DFT results

SnSiGe₂O₈ in P-1; rigid-ion Morse (force field); bulk modulus B 270 GPa
(11-20)-oriented ordered Ga₀.₅Al₀.₅Sb surface in R3m, 6.6 Å slab; DFT-PBE; ionization potential 4.75 eV
Pd₃Cu in I4/mmm, neutral palladium vacancy defect (site 1 of 2), supercell of 32 atoms, under copper-rich conditions; DFT-PBEsol; defect formation energy 1.40 eV
ordered In₀.₇₅Ga₀.₂₅P in Amm2; HSE06@PBE; calculated maximum bandgap in the neighbourhood of the Fermi energy 1.234 eV; calculated electronic gap between occupied and empty levels 1.234 eV [measured: In0.75Ga0.25P (P63mc): band gap 1.6 eV (nanostructure, 10 K, photoluminescence assigned to band-to-band emission)]